Benchmark for Cs3Ta2S11 (P21/c)

### Volume
| source | value | notes |
|---|---|---|
| r2SCAN+rVV10 | 28.99 Å³/atom | calculated |
| expt. | 29.27 Å³/atom | 293 K, diffraction |